First-principles data

Q: What does HSE06 hybrid DFT give for Ba2Te2SeS (P1, no. 1) (-2.4% biaxial strain in the (001) plane)?
A: The distance from Ba to its farthest first-shell neighbor is 3.678 Å and the lattice strain Δd/d_0 of the (001) planes is 2.530 %.

Task: estimate the HSE03 result for Pb2FeO2F2 (I4/mmm, no. 139).
Answer: maximum local spin moment 3.594 μB

Q: What does DFT (PBEsol) give for MgInAlO4 (R3m)?
A: The single-crystal elastic constant C13 is 114.5 GPa, the single-crystal elastic constant C33 is 265.7 GPa, the single-crystal elastic constant C44 is 69.63 GPa, the VRH Poisson's ratio is 0.323, the longitudinal sound speed in the polycrystalline material is 7.239 km/s and the v_t (polycrystal) is 3.702 km/s.

Task: estimate the PET-OMat-S (machine-learned potential) result for Mo5RuRhAl (Pmm2, no. 25).
Answer: arithmetic mean of the Voigt and Reuss shear moduli 101.2 GPa, E_VRH 266.4 GPa, VRH Poisson's ratio 0.316, longitudinal sound speed in the polycrystalline material 6.208 km/s, v_t (polycrystal) 3.220 km/s and Debye temperature (elastic) 434.0 K

Q: What does r2SCAN+rVV10 give for Cd2Be2S3Se (R3m, no. 160) (-1.5% uniaxial strain along [1-100])?
A: The average volume per atom is 20.0 A^3/atom.

Task: estimate the DFT-LDA result for NiSnIn (Imma, no. 74).
Answer: calculated E_gap 0.00 eV

Task: estimate the HSE06 hybrid DFT result for Nb2VMo (Fm-3m, no. 225).
Answer: formation enthalpy -0.03 eV per atom

Q: What does r2SCAN meta-GGA give for In3GaAl2As6 (P3m1)?
A: The hole effective mass (harmonic mean over directions) is 0.158 mₑ.

Q: What does DFT (PBEsol) give for DyYV2O8 (I-4m2, no. 119)?
A: The formation enthalpy is -3.05 eV per atom.

Q: What does DFT (PBEsol) give for ZrTiGe (P-62m, no. 189)?
A: The bulk elastic modulus is 141 GPa.

Task: estimate the r2SCAN meta-GGA result for Ge5S4Te (R-3m, no. 166) (remark: without LO-TO splitting).
Answer: highest-frequency Γ mode without LO–TO splitting 246 1/cm

Task: estimate the HLE16 result for Mg2SiTeSe3 (Cm, no. 8).
Answer: hole effective mass (harmonic mean over directions) 1.598 mₑ

Q: What does TASK give for zinc zirconate (R-3, no. 148)?
A: The calculated E_gap is 5.20 eV.

Q: What does r2SCAN-L give for ZnPtAl5 (P4/mmm, no. 123)?
A: The formation enthalpy is -0.29 eV per atom.

Task: estimate the r2SCAN+rVV10 result for HgZn3Se3Te (R3m, no. 160).
Answer: conduction-band effective mass 0.07 mₑ

Q: What does DFT (PBEsol) give for CsKScInCl6 (R3, no. 146)?
A: The v_t (polycrystal) is 1.302 km/s and the Debye temperature (elastic) is 139.3 K.

Task: estimate the r2SCAN meta-GGA result for MnGaGe (Fmmm, no. 69).
Answer: magnetic moment per atom 1.00 μB per atom
Measurements on MnGaGe (P4/nmm) find a net moment of 0.553 μB/atom (at 4.2 K, from the saturation magnetisation).

Task: estimate the HSE06 hybrid DFT result for RhCuAl4 (P4/mcc, no. 124).
Answer: average DOS within approximately ±0.4 eV of the Fermi level 0.316 states/eV per atom

Task: estimate the SevenNet-l3i5 (machine-learned potential) result for SrAu2Zn (R-3m, no. 166).
Answer: arithmetic mean of the Voigt and Reuss shear moduli 15.60 GPa, E_VRH 42.48 GPa, single-crystal elastic constant C11 82.34 GPa, single-crystal elastic constant C12 51.22 GPa, single-crystal elastic constant C13 34.83 GPa and single-crystal elastic constant C33 63.37 GPa

Q: What does DD-r2SCANH give for pseudowollastonite-type strontium metasilicate (+3.6% biaxial strain in the (001) plane, other dimensions held)?
A: The calculated min. direct gap is 8.387 eV.

Task: estimate the HSE06 hybrid DFT result for BaMoAsO6 (P312, no. 149).
Answer: average volume per atom 14.4 A^3/atom

Q: What does r2SCAN meta-GGA give for LaZrSbO6 (P312, no. 149)?
A: The a is 5.419 Å, the lattice parameter c is 5.141 Å, the D_calc is 5.688 g/cm^3 and the average nearest-neighbor distance is 2.058 Å.

Task: estimate the DFT-LDA result for TiRu2Ge (P4/mmm, no. 123).
Answer: average volume per atom 13.3 A^3/atom

Task: estimate the WC result for NaSr2AsO (P4/mmm, no. 123).
Answer: average volume per atom 22.4 A^3/atom

Task: estimate the HSE06 hybrid DFT result for BaSc2AgZn (I4mm, no. 107).
Answer: lowest Γ-point phonon frequency excluding acoustic modes (imaginary reported as negative) 77.20 1/cm

Task: estimate the HSE06 hybrid DFT result for ScTiP2 (R-3m, no. 166).
Answer: lowest Γ-point phonon frequency excluding acoustic modes (imaginary reported as negative) 202.9 1/cm

Q: What does HSE06 hybrid DFT give for AgCuMgSiSe4 (I-4)?
A: The average volume per atom is 23.7 A^3/atom.

Q: What does HSE06 hybrid DFT give for NaLaVO4 (P4/nmm, no. 129) (-0.75% uniaxial strain along [001]) (remark: not the ground state)?
A: The calculated E_gap is 2.45 eV.

Q: What does r2SCAN meta-GGA give for LaCuSi (P6_3/mmc, no. 194) (-4.5% uniaxial strain along [11-20], other dimensions held)?
A: The average nearest-neighbor distance is 2.623 Å, the minimum first-shell coordination distance d_min of La is 3.139 Å and the distance from La to its farthest first-shell neighbor is 3.233 Å.

Q: What does evGW0@r2SCAN give for SnMgSSe (P-4m2, no. 115)?
A: The calculated E_gap is 1.14 eV.

Task: estimate the DFT-LDA result for InGaV2O8 (C2/m, no. 12).
Answer: enthalpy of mixing ΔH_mix from the Cmcm end members InVO4 and GaVO4 -0.406 meV/atom

Task: estimate the r2SCAN meta-GGA result for CaHgNi4 (F-43m, no. 216) (remark: doubtful: the cells may be in different spin or electronic states, so their differences needn't come from the stated change).
Answer: average DOS within approximately ±0.2 eV of the Fermi level 0.934 states/eV per atom